DFT results

compound, space group, system, experiment, theory, remark, result
PdPt, #123, superlattice with a 3 + 3 repeat, -, revPBE, -, volume per atom 15.7 A^3/atom
Bi2SeTe2, -, "sheet, bilayer, 180° twist, Te on top of Te", -, HSE06, -, theoretical energy band gap 1.11 eV
BiSbSe2Te, -, "sheet, two layers, turned 180°, Se over Te", -, PBE+D3, -, electron affinity 4.65 eV
CoNiSi4, #123, -, -, PBE, doubtful: it includes the strain energy of another functional's geometry, formation energy -0.43 eV/atom
Ta4NbVN6, #174, superlattice with a 1 + 1 repeat, -, PBEsol, -, volume per atom 10.9 A^3/atom
Bi3N4, -, sheet, -, LDA, -, work function Φ 6.54 eV
Ba2CoAgAs2, #25, -, -, PBEsol, -, volume per atom 25.3 A^3/atom
Hf2PtGa, #47, -, -, r2SCAN, -, unit-cell edge length a 3.128 Å; cell length b 3.884 Å; c lattice constant 5.882 Å; density 14.45 g/cm^3; mean NN distance 2.892 Å; average distance from Ga to its 12 nearest neighbors 2.946 Å
gallium monoselenide, -, "sheet, two monolayers stacked with a 180° twist, selenium above gallium", -, rev-vdW-DF2, -, electron affinity 4.30 eV
MgZnSi2S6, #1, superlattice with a 1 + 1 repeat, -, PET-OMAD-S+D3(BJ) (machine-learned potential), -, volume per atom 20.1 A^3/atom
InGaAlAs3, #6, superlattice with a 1 + 1 repeat, -, HSE06@PBE, -, theoretical energy band gap 1.15 eV
Zn4TeSeS2, P-4m2, 1 + 1 superlattice, -, PBE, -, electron effective mass 0.12 m0
ordered In0.75Ga0.25P, #160, -, "In0.75Ga0.25P (P63mc): band gap = 1.6 eV (nanostructure, 10 K, photoluminescence assigned to band-to-band emission)", HSE06, -, theoretical energy band gap 1.41 eV
Ni2SnBi, #187, superlattice with a 3 + 3 repeat, -, MACE-MPA-0 (machine-learned potential), -, formation energy -0.13 eV/atom
A15 Ta3Sn, -, -, -, LDA, doubtful, density of electronic states g(E) within roughly 0.4 eV on either side of the Fermi level 0.919 states/eV per atom
ordered Ga0.5Al0.5N, #156, -, -, LDA, -, unit-cell edge length a 3.124 Å; c lattice constant 5.061 Å; density 4.841 g/cm^3; mean NN distance 1.896 Å; average distance from Ga to its 4 nearest neighbors 1.925 Å
TcNi, P4/mmm, 1 + 1 superlattice, -, r2SCAN, -, density of electronic states g(E) within roughly 0.4 eV on either side of the Fermi level 1.101 states/eV per atom; Drude plasma energy ħω_p averaged over directions 7.374 eV; basal-plane Drude plasma energy ħω_p 7.711 eV; Drude plasma energy ħω_p along the c axis 6.647 eV; direction-averaged resistivity scaling figure of merit (ρ0λ) 4.638 10⁻¹⁶ Ω m²; in-plane ρ0 × λ (⊥ c) 4.493 10⁻¹⁶ Ω m²
hafnium(IV) chloride, #13, -, -, GLLB-SC, -, electron effective mass 2.47 m0
RuPtNi2Si4, #6, -, -, revPBE, -, density of electronic states g(E) within roughly 0.4 eV on either side of the Fermi level 0.333 states/eV per atom
ThSiTe, #139, -, -, PBEsol, -, density of electronic states g(E) within roughly 0.4 eV on either side of the Fermi level 0.297 states/eV per atom
ScInAlGaO6, #146, superlattice with a 1 + 1 repeat, -, PBE, -, formation energy -2.44 eV/atom
Cr2RhCo, Fm-3m, -, -, PBE, -, density of electronic states g(E) within roughly 0.4 eV on either side of the Fermi level 1.133 states/eV per atom; spin polarization P close to the Fermi level 68.69 %; largest local spin magnetic moment μ_spin 1.954 Bohr magnetons
AgCuSn, #139, -, -, LAK, doubtful: it includes the strain energy of another functional's geometry, formation energy 0.20 eV/atom
ZrTi, P-6m2, 1 + 1 superlattice, -, PBE, -, density of electronic states g(E) within roughly 0.4 eV on either side of the Fermi level 1.213 states/eV per atom